Calculated properties

IrFe4Ti5 (space group P4/mmm) by r²SCAN+rVV10 (remark: doubtful) -> net spin moment 0.15 μ_B/atom
Ga5In3N7As (space group P3m1) by r²SCAN+rVV10 -> mean atomic volume 14.1 Å^3/atom
C16H11ClO (space group P1), +1.5% uniaxial deformation along [010] by HISS (remark: doubtful: the cell may not be fully relaxed) -> electron effective mass m* 5.22 m_e
PtSnS4 (space group P2/m) by SOGGA -> electron effective mass m* 0.49 m_e
Pb3Mg2S3Se2 (space group Imm2), under biaxial strain of +1% in the (001) plane by DFT-HSE06 -> theoretical E_g (direct) 1.402 eV, ΔE vs. the undeformed cell 1.496 meV atom⁻¹, average in-plane stress (σ_xx + σ_yy)/2 (tensile > 0) 1.063 GPa
Zr2WMoS8 (space group P3m1) by HSE06+D3(BJ) -> mean atomic volume 18.8 Å^3/atom
Zn4CuIr3 (space group Cmcm) by optB88-vdW (remark: doubtful: it includes the strain energy of another functional's geometry) -> formation energy from the elements -0.16 eV atom⁻¹
B1 zirconium nitride by DFT-HSE06 -> mean density of states in a window of roughly ±0.2 eV centred on E_F 0.281 states/eV per atom, average electron speed at the Fermi level 11.90 10⁵ m/s, G_H 164.0 GPa, Young's modulus E in the Hill approximation 410.5 GPa, elastic modulus C11 578.1 GPa, elastic modulus C12 123.2 GPa; vs experiment: shear modulus 160 GPa, Young's modulus 510 GPa (fcc), C11 471 GPa (295 K, neutron scattering), C12 88 GPa (rock salt)
zirconium triselenide (space group P2_1/m), +1.6% uniaxial deformation along [001] by r²SCAN+D3(BJ) -> mean atomic volume 24.2 Å^3/atom; vs experiment: unstrained ZrSe3 (P21/m): volume 23.74 Å³/atom (diffraction)
Ag4HfSc3 (space group I4/mmm), ordering with I4/mmm symmetry, 50% of pairs unlike by DFT-HSE06 -> mean density of states in a window of roughly ±0.4 eV centred on E_F 0.646 states/eV per atom
Fe2LaC2 (space group I4/mmm) by DFT-PBEsol (remark: without LO-TO splitting) -> highest phonon wavenumber at q = 0 (without LO–TO splitting) 610 cm⁻¹
CaInBr6 (space group Fm-3m) by DFT (LDA) -> mean atomic volume 39.3 Å^3/atom
krypton (space group Fm-3m) by vdW-DF3-opt1 -> bulk modulus K 5 GPa; vs experiment: Kr (fcc, Fm-3m): bulk modulus 3.5 GPa (0 K, adiabatic)
Bi2Cs (space group Fd-3m) by DFT-PBEsol (remark: doubtful: the k-mesh, or the interpolation on it, may be too coarse) -> mean density of states in a window of roughly ±0.2 eV centred on E_F 0.335 states/eV per atom
Pd3BaO4 (space group Cmmm) by PET-OMat-S (machine-learned potential) -> min. optical phonon freq. at Γ (imag. as negative) -138.8 cm⁻¹
CCl3F3Ge (space group C2/m), +2% uniaxial deformation along [100] by DD-r²SCANH -> theoretical E_g (direct) 9.358 eV